Calculated properties

| compound | space group | system | functional | remark | result | experimental value |
|---|---|---|---|---|---|---|
| monoclinic Bi1 Sb1 Se2 Te1 | No. 12 | -1% uniaxial strain along [001] | PBE+D3(BJ) | - | strain energy 0.514 meV per atom; tension-positive uniaxial stress -0.561 GPa | - |
| tetragonal Ba2 Co1 O6 Ta1 | No. 123 | - | SevenNet-l3i5 (machine-learned potential) | - | bulk modulus K 116 GPa | - |
| tetragonal aluminum orthoniobate (AlNbO₄) | No. 115 | at 5 GPa | PET-OMAD-S (machine-learned potential) | without LO-TO splitting | ω_max(Γ) 740 cm-1 | - |
| Ni3Cu3Sn2 | Pm | -3% biaxial strain in the (001) plane | PBE | - | density of states within about 0.2 eV of the Fermi energy 0.490 states/eV per atom; strain energy 14.90 meV per atom; mean in-plane stress σ_∥ (positive = tensile) -5.252 GPa | - |
| monoclinic N5 Nb3 Ta1 V1 | No. 8 | - | PBEsol | - | formation enthalpy -1.4 eV atom⁻¹ | - |
| hexagonal B1 N3 Sc2 | No. 186 | - | PBE | - | mean atomic volume 12 Å³/atom | - |
| orthorhombic ordered Hf₀.₂₅Zr₀.₂₅Ti₀.₅N | No. 47 | - | PBEsol | - | mean atomic volume 11 Å³/atom | - |
| hexagonal manganese monoselenide (MnSe) | No. 194 | - | LDA | - | maximum local spin moment 3.667 μB | - |
| rhombohedral Fe1 Ni1 | No. 166 | - | LDA | - | net magnetic moment μ 1.6 μ_B/atom | Fe0.5Ni0.5 (alloy, Fm-3m): saturation moment per atom 1.69 μB (experimental value quoted from Swartzendruber et al.) |
| monoclinic F2 Fe1 O2 Sb1 | No. 15 | +2% biaxial strain in the (100) plane | r²SCAN | - | net magnetic moment μ 0.0 μ_B/atom | - |
| rhombohedral zinc germanium dinitride (ZnGeN₂) | No. 160 | on the lattice of ZnSiN2 | PBEsol | - | average nearest-neighbor distance 1.832 Å; mean radius of the first coordination shell around the germanium site 1.760 Å | - |
| ordered MoS₀.₅Se₁.₅ | - | two-dimensional (2D) nanosheet | r²SCAN | doubtful | electron affinity χ 3.8 eV | - |
| trigonal As3 Bi1 Ca3 P2 Zn6 | No. 157 | +1.6% uniaxial strain along [11-20] | PBE | - | strain energy 1.633 meV per atom; tension-positive uniaxial stress 1.581 GPa | - |
| trigonal Hg4 Mg2 S3 Se3 | No. 156 | - | PET-MAD-S 1.6 (machine-learned potential) | without LO-TO splitting | ω_max(Γ) 356 cm-1 | - |
| hexagonal boron nitride (BN) | No. 194 | +3.6% biaxial strain in the (0001) plane | HSE03 | - | calculated E_g^dir 4.386 eV | BN (hexagonal (h-BN), P63/mmc): smallest direct gap 6.45 eV (film, doped, 300 K, photocurrent excitation spectroscopy) |
| hexagonal Au1 Mg1 Pt4 | No. 174 | - | SevenNet-0 (machine-learned potential) | - | formation enthalpy -0.3 eV atom⁻¹ | - |
| rhombohedral Ag1 F2 Li1 | No. 166 | - | PBE | - | calculated energy gap 1.9 eV | - |
| Hf7NbC4 | R3m | - | rev-vdW-DF2 | - | density of states within about 0.4 eV of the Fermi energy 0.418 states/eV per atom | - |
| cubic ordered Sn₀.₇₅Si₀.₂₅C | No. 215 | - | optB86b-vdW | - | mean atomic volume 15 Å³/atom | - |
| Pb2ZrTiO6 | P4/mmm | - | PBE | - | directional harmonic mean hole mass ⟨1/m_h*⟩⁻¹ 0.465 m_0 | - |
| trigonal Al2 C1 N1 Ti4 | No. 164 | at 5 GPa | PET-OMat-S (machine-learned potential) | - | mean atomic volume 13 Å³/atom | - |
| rhombohedral Al1 Se3 Y1 | No. 167 | - | AM05 | - | calculated energy gap 0.8 eV | - |
| monoclinic Ge1 O8 Ti3 | No. 10 | - | HSE06 | - | calculated E_g^dir 3.192 eV | - |
| rhombohedral C2 Co1 Mn1 O6 | No. 148 | - | PET-OMat-S (machine-learned potential) | - | elastic stiffness coefficient c44 42.28 GPa; ν_H 0.291; longitudinal sound velocity v_l (polycrystalline) 6.700 km/s; transverse elastic wave velocity in the polycrystal 3.637 km/s; θ_D from elastic constants 556.9 K | - |